Computed values

trisodium antimonate (space group P-43n) ((111) biaxial strain, ε = +2%) was studied in PW91, where its hole mass (harmonic mean over directions) equals 3.256 m_e, its energy relative to the unstrained cell equals 1.513 meV/atom and its mean in-plane stress, positive in tension equals 0.739 GPa. Within MACE-MPA-0 (machine-learned potential), Tl-2201 (TBCCO-2201) (space group I4/mmm) is found to have a formation energy of -1.5 eV/atom. C1 Hf3 N2 (space group P2_1/m) ((001) biaxial strain, ε = -1%) was studied in PBEsol, where its density of states within about 0.4 eV of the Fermi level equals 0.252 states/eV per atom, its energy relative to the unstrained cell equals 4.060 meV/atom and its mean in-plane stress, positive in tension equals -5.521 GPa. Ge1 Sn1 Te2 (space group Cm) ((001) biaxial strain, ε = +2.25%) was studied in GW (G₀W₀@PBE) (remark: doubtful: the step to a band edge, which was taken from another method's bands, may not hold here), where its computed band gap equals 0.3 eV. Within r2SCAN0, Mg2ZrGeO6 (space group R3) is found to have a computed band gap of 7.2 eV. Within r2SCAN, Ge1 Mg1 O3 Zn1 (space group P3m1) (in the MgCdZnO3 lattice) is found to have a computed band gap of 1.0 eV. Ta2NbSe2Te4 (space group Cm) (+1.5% uniaxial strain along [001]) was studied in r2SCAN+rVV10, where its density of states within about 0.2 eV of the Fermi level equals 0.309 states/eV per atom. scheelite hafnium germanate (under 10 GPa pressure) was studied in PBEsol, where its electron effective mass equals 0.75 m_e. Cl4 Cs6 O1 (space group R-3c) (in the Cs6OBr4 lattice) was studied in LDA, where its electron effective mass equals 0.37 m_e. Ti4Ta3VC8 (space group C2/m) (-2.4% uniaxial strain along [001]) was studied in rVV10 (remark: doubtful: the average over energy may be far from the value at the Fermi level itself, and can even change the other way), where its density of states within about 0.4 eV of the Fermi level equals 0.343 states/eV per atom. Within LDA, the iridium platinum silicide IrPtSi2 (space group P2_1/m) ((010) biaxial strain, ε = -1%) is found to have a volume of 14 Å³/atom. As1 B1 In2 P2 (space group Imm2) was studied in PBEsol, where its transverse speed of sound in a polycrystal equals 2.981 km/s and its elastic Debye temperature equals 359.1 K. CePtIn intermetallic (space group P-62m) ((0001) biaxial strain, ε = +0.5%) was studied in LDA, where its density of states within about 0.2 eV of the Fermi level equals 1.560 states/eV per atom, its energy relative to the unstrained cell equals 0.439 meV/atom and its mean in-plane stress, positive in tension equals 0.497 GPa. CuPdNiIn intermetallic (space group F-43m) was studied in PBE, where its density equals 9.671 g/cm³, its mean distance to the nearest neighbour equals 2.676 Å, its lattice constant a equals 6.179 Å and its mean distance from the In site to its 8 nearest neighbours equals 2.676 Å. the lithium gold oxide LiAuO (space group Fddd) (uniaxial strain ε = -2.25% along [100]) was studied in PBE, where its computed smallest direct gap equals 0.754 eV. Al1 Ga5 N2 P4 (space group Cm) (uniaxial strain ε = -1% along [010]) was studied in PBEsol (remark: doubtful: the gap is so narrow that the bands may be inverted), where its hole mass (harmonic mean over directions) equals 0.250 m_e. Within PBE, PdBi intermetallic (space group P6_3/mmc) is found to have a density of states within about 0.2 eV of the Fermi level of 0.484 states/eV per atom and a mean Fermi velocity of 8.306 10⁵ m/s. RuIrCo intermetallic (space group Imm2) ([001] axis strained by -2.4%, remaining dimensions unchanged) was studied in PBE, where its magnetic moment equals 0.2 μB/atom. Within LDA, rock-salt yttrium(III) nitride (space group Fm-3m) ([110] axis strained by -4.5%, remaining dimensions unchanged) is found to have an energy relative to the unstrained cell of 33.87 meV/atom and a uniaxial stress, positive in tension of -17.86 GPa. Al1 As2 In2 Sb1 (space group Imm2) was studied in PBE, where its computed band gap equals 0.0 eV. In experiments on AlAs (F-43m), the Knoop hardness is 5 GPa and the longitudinal speed of sound is 5.7 km/s (approximate, derived from GaAs/AlAs superlattice line frequencies with elastic model, along growth axis, Raman folded acoustic phonons). In experiments on AlAs (cubic, F-43m), the Debye temperature is 417 K (300 K). In experiments on AlAs (zincblende, F-43m), the Poisson's ratio is 0.3. Within MACE-MPA-0 (machine-learned potential), wurtzite aluminium arsenide (space group P6_3mc) is found to have an elastic constant C44 of 29.12 GPa, a Poisson's ratio (Hill average) of 0.323, a Vickers hardness (empirical estimate) of 5.205 GPa, a longitudinal speed of sound in a polycrystal of 6.046 km/s, a transverse speed of sound in a polycrystal of 3.095 km/s and an elastic Debye temperature of 360.3 K. Within rSCAN, Mg2CuGe (space group F-43m) is found to have a density of states within about 0.2 eV of the Fermi level of 0.405 states/eV per atom and a mean Fermi velocity of 9.444 10⁵ m/s. Ag3Cu3Sn2 (space group Pmm2) was studied in r2SCAN, where its formation energy equals 0.1 eV/atom. Mg2ZnO3 (space group P-3m1) was studied in BLYP, where its volume equals 10 Å³/atom. Within r2SCAN, the sodium tantalum niobium oxide Na2TaNbO6 (space group R3) is found to have an electron effective mass of 0.75 m_e. Li5 O1 Sb1 (space group F-43m) was studied in PBE (remark: doubtful: it includes the strain energy of another functional's geometry), where its formation energy equals -0.9 eV/atom. NbZr3O8 (space group P-4m2) (at 3 GPa) was studied in revPBE (remark: doubtful), where its density of states within about 0.4 eV of the Fermi level equals 0.255 states/eV per atom. Within LDA, TiTaAl2 intermetallic (space group P3m1) is found to have a density of states within about 0.4 eV of the Fermi level of 0.853 states/eV per atom. Within MACE-MPA-0+D3(BJ) (machine-learned potential), Ge1 O5 Sr1 Ti1 (space group P2_1/c) (+2.4% biaxial strain in (001), no Poisson relaxation) is found to have an energy relative to the unstrained cell of 12.85 meV/atom and a mean in-plane stress, positive in tension of 6.265 GPa. C2 Si2 Sn1 V1 (space group P3m1) was studied in PBEsol, where its volume equals 15 Å³/atom. the indium gold oxide InAu7O4 (space group C2/m) was studied in PBE, where its lattice constant b equals 6.605 Å, its lattice constant c equals 9.967 Å, its density equals 11.03 g/cm³ and its β of the conventional cell equals 100.1 °. Mg6 S1 Se5 (space group P3m1) was studied in PBEsol (remark: doubtful: it includes the strain energy of another functional's geometry), where its formation energy equals -1.2 eV/atom.